First-principles data

Sn₂ZnMgO₆ in R3 was studied in PBE, where its direction-averaged hole mass mh (harmonic mean) equals 2.049 m0.
SrCaTi2O6 in I-42m (-1.2% biaxial strain in the (001) plane) was studied in r2SCAN+D3(BJ)-ATM (remark: doubtful), where its direction-averaged hole mass mh (harmonic mean) equals 1.264 m0.
Within PBEsol, ZnGeN₂ (zinc germanium nitride) in R3̄m is found to have a direction-averaged hole mass mh (harmonic mean) of 0.621 m0, a polycrystalline shear modulus in the Voigt-Reuss-Hill approximation of 101.0 GPa, an aggregate Young's modulus Y (VRH) of 262.0 GPa, a C11 of 443.9 GPa and a C12 of 129.5 GPa.
Within PBE+D3(BJ), β-InSe in P63/mmc (-3% biaxial strain in the (0001) plane) is found to have a direction-averaged hole mass mh (harmonic mean) of 0.227 m0, an E(ε) − E(0) of 13.56 meV atom⁻¹ and a mean in-plane stress (negative in compression) of -2.562 GPa. Experiment gives unstrained InSe (3-layer polytype, R3m) a hole mass of 0.73 m_e (in the basal plane, photoluminescence of acceptor levels).
ordered AlP₀.₂₅As₀.₇₅ in Pmm2 (under biaxial strain of +0.75% in the (001) plane) was studied in PBE, where its direction-averaged hole mass mh (harmonic mean) equals 0.262 m0.
ordered Ta₀.₅Nb₀.₅N in Imm2 was studied in PBE, where its direction-averaged hole mass mh (harmonic mean) equals 0.159 m0.
Al₃Ga₃PAs₅ in P3m1 was studied in PBEsol, where its direction-averaged hole mass mh (harmonic mean) equals 0.181 m0.
Within PBE, a free-standing 2D crystal of SnS₂ (tin(IV) sulfide) (ε_biax = +1% in plane) is found to have a direction-averaged hole mass mh (harmonic mean) of 0.489 m0, an E(ε) − E(0) of 2.017 meV atom⁻¹ and an average in-plane stress (tensile positive) of 0.841 N/m.
Ga₄ZnCdO₈ in C2/m (under biaxial strain of -0.5% in the (001) plane) was studied in PBE (remark: doubtful), where its direction-averaged hole mass mh (harmonic mean) equals 1.665 m0.
tetragonal PTO in P4mm (at 8 gigapascals) was studied in PBEsol, where its direction-averaged hole mass mh (harmonic mean) equals 0.414 m0.
Sn₂ZrS₆ in C2/m ((001) in-plane biaxial strain of -2.25%, no out-of-plane cell relaxation) was studied in GLLB-SC, where its direction-averaged hole mass mh (harmonic mean) equals 0.771 m0.
Pt₂BaTe₃ in P4₁2₁2 was studied in revPBE (remark: doubtful), where its direction-averaged hole mass mh (harmonic mean) equals 1.810 m0.
Within PBEsol, Zn₆S₅Se in P3m1 ((0001) in-plane biaxial strain of +1.5%, no out-of-plane cell relaxation) is found to have a direction-averaged hole mass mh (harmonic mean) of 0.404 m0, an E(ε) − E(0) of 4.416 meV atom⁻¹ and a mean in-plane stress (negative in compression) of 2.830 GPa.
Cd₃Br₄Cl₂ in P1̄ (under biaxial strain of -3.6% in the (100) plane) was studied in rev-vdW-DF2 (remark: doubtful), where its direction-averaged hole mass mh (harmonic mean) equals 1.168 m0.
ordered Hf₀.₇₅Zr₀.₂₅S₂ in Amm2 was studied in PBEsol, where its direction-averaged hole mass mh (harmonic mean) equals 0.347 m0.
Na₃PS₂Se₂ in Fmm2 was studied in LDA, where its direction-averaged hole mass mh (harmonic mean) equals 0.678 m0.
β-silicon nitride (under biaxial strain of +1% in the (0001) plane) was studied in GFN1-xTB (tight binding), where its direction-averaged hole mass mh (harmonic mean) equals 1.756 m0, its E(ε) − E(0) equals 2.897 meV atom⁻¹ and its mean in-plane stress (negative in compression) equals 4.040 GPa.
Within PW91, Au₈O₃S in P4̄2m (under biaxial strain of -0.8% in the (001) plane) is found to have a direction-averaged hole mass mh (harmonic mean) of 0.268 m0.
Within LDA, ordered W₀.₇₅Mo₀.₂₅Se₂ in P6̄m2 (+2% uniaxial strain parallel to [112̄0]) is found to have a direction-averaged hole mass mh (harmonic mean) of 0.893 m0.
Within vdW-DF-cx, a free-standing 2D crystal of InF (indium monofluoride) is found to have a direction-averaged hole mass mh (harmonic mean) of 0.995 m0.
VNbLi₈K₂O₁₀ in P1 was studied in LDA+U (remark: doubtful), where its direction-averaged hole mass mh (harmonic mean) equals 2.501 m0.
Within GFN1-xTB (tight binding), HfSi₃C₄ in P3m1 (at 1.5 gigapascals) (remark: doubtful) is found to have a direction-averaged hole mass mh (harmonic mean) of 2.405 m0.
CdPbSe₂ in R3̄m was studied in revPBE, where its direction-averaged hole mass mh (harmonic mean) equals 0.492 m0, its polycrystalline shear modulus in the Voigt-Reuss-Hill approximation equals 21.40 GPa, its aggregate Young's modulus Y (VRH) equals 55.98 GPa, its C11 equals 76.62 GPa and its C12 equals 35.90 GPa.
Al3GaSb2As2 in Cmm2 (+1.2% biaxial strain in the (001) plane) was studied in PBE, where its direction-averaged hole mass mh (harmonic mean) equals 0.169 m0.
Al₆PAs₅ in Pm (under biaxial strain of -4.5% in the (001) plane) was studied in r²SCAN, where its direction-averaged hole mass mh (harmonic mean) equals 0.297 m0, its E(ε) − E(0) equals 54.94 meV atom⁻¹ and its mean in-plane stress (negative in compression) equals -9.229 GPa.
NaCu3O2 in R-3m (at 2.5 GPa) was studied in PBEsol, where its direction-averaged hole mass mh (harmonic mean) equals 0.728 m0.
Pb₂F₂ClBr in P4mm (+1.5% uniaxial strain parallel to [100]) was studied in r²SCAN (remark: doubtful), where its direction-averaged hole mass mh (harmonic mean) equals 1.315 m0.
ordered GaSe₀.₇₅S₀.₂₅ in P3m1 was studied in LDA, where its direction-averaged hole mass mh (harmonic mean) equals 0.253 m0.
chalcopyrite AIS in I4̄2d (under biaxial strain of -2% in the (110) plane) was studied in r²SCAN, where its direction-averaged hole mass mh (harmonic mean) equals 0.377 m0, its E(ε) − E(0) equals 4.902 meV atom⁻¹ and its mean in-plane stress (negative in compression) equals -1.582 GPa.
Within PBE, Al₂Ga₆NP₇ in Pm (under biaxial strain of +0.8% in the (100) plane) is found to have a direction-averaged hole mass mh (harmonic mean) of 0.223 m0, an E(ε) − E(0) of 1.179 meV atom⁻¹ and a mean in-plane stress (negative in compression) of 1.366 GPa.
ordered W₀.₇₅Mo₀.₂₅O₃ in Pmm2 (under biaxial strain of -0.8% in the (001) plane) was studied in PBE (remark: doubtful), where its direction-averaged hole mass mh (harmonic mean) equals 1.657 m0.
NaBiTi2O6 in R3 (at 4 GPa) was studied in GLLB-SC, where its direction-averaged hole mass mh (harmonic mean) equals 1.895 m0.